Simulation summary

tetragonal GaAlAs2 (gallium aluminum arsenide) (P-4m2, #115), [100]–[001] shear strain: +5.4%
functional: AM05
orientationally averaged effective hole mass (harmonic average): 0.156 m0
strain-induced change in total energy: 11.06 meV atom⁻¹
shear stress τ: 2.864 GPa

L10 MnPt
functional: PBEsol
N(E) within ~0.4 eV of EF: 0.612 states/eV per atom
maximum local spin moment: 3.449 Bohr magnetons
measured: ordered moment 4.3 μB (powder, for Mn, 295 K, neutron diffraction)

tetragonal LiZnCdGaSe4 (I-4, #82), (110) in-plane biaxial strain of +0.75%
functional: r2SCAN
orientationally averaged effective hole mass (harmonic average): 0.411 m0
strain-induced change in total energy: 0.783 meV atom⁻¹
⟨σ∥⟩ (tension positive): 0.623 GPa

rhombohedral Sc5SeO4 (R-3m, #166)
functional: r2SCAN
N(E) within ~0.2 eV of EF: 0.486 states/eV per atom
Voigt–Reuss–Hill shear modulus: 88.80 GPa
Young's modulus (Voigt–Reuss–Hill average): 223.7 GPa
single-crystal elastic constant C11: 273.5 GPa
single-crystal elastic constant C12: 88.72 GPa
single-crystal elastic constant C13: 105.0 GPa

trigonal W2CoNi2Si4 (tungsten cobalt nickel silicide) (P3m1, #156)
functional: SOGGA11
N(E) within ~0.2 eV of EF: 0.400 states/eV per atom

triclinic C40H60N2O6 (P-1, #2), at p = 1 GPa
functional: r2SCAN+D3(BJ)
minimum optical phonon frequency ω_min at the Γ point (imaginary modes negative): 51.22 cm⁻¹

Pb3CdSnTe5 (R3m)
functional: PBEsol
remark: doubtful: the gap is so narrow that the bands may be inverted
orientationally averaged effective hole mass (harmonic average): 0.176 m0

tetragonal intermetallic TiCo2Sn (P4/mmm, #123), (001) in-plane biaxial strain of +1%
functional: PBEsol+DMFT
largest screened d-shell local moment in the paramagnetic phase: 0.474 Bohr magnetons
largest instantaneous d-shell magnetic moment: 1.604 Bohr magnetons
ratio of the quasiparticle effective mass to the band mass: 1.776

triclinic Hf2Nb7C6 (hafnium niobium carbide) (P1, #1)
functional: r2SCAN
ΔEf: -0.77 eV per atom

trigonal Ba6SbP5 (P31m, #157)
functional: B3PW91
calculated band-gap energy: 1.64 eV

hexagonal CdO (cadmium oxide) (P6_3mc, #186)
functional: r2SCAN
atomic volume: 16.5 A^3/atom
measured: CdO (Fm-3m): volume 12.94 Å³/atom (diffraction)

RhAu8 (I4/mmm), +3% uniaxial strain along [001]
functional: PET-OMat-S (machine-learned potential)
strain-induced change in total energy: 1.355 meV atom⁻¹
stress along the uniaxial loading direction (positive for tension): 0.968 GPa

La2Pd4GeSb3 (P-4m2)
functional: LDA
remark: doubtful: it includes the strain energy of another functional's geometry
ΔEf: -0.89 eV per atom

monoclinic Fe5Ni4Si3 (iron nickel silicide) (C2/m, #12)
functional: HSE06
remark: doubtful: it includes the strain energy of another functional's geometry
energy relative to the Imm2 ordering with 67% unlike pairs: 144.5 meV atom⁻¹

orthorhombic SrSnO3 (Pnma, #62), [001]–[010] shear strain: +3.6%
functional: PET-OMat-S+D3(BJ) (machine-learned potential)
strain-induced change in total energy: 4.238 meV atom⁻¹
shear stress τ: 2.782 GPa

monoclinic Ag3POSe3 (Cm, #8)
functional: r2SCAN
atomic volume: 22.8 A^3/atom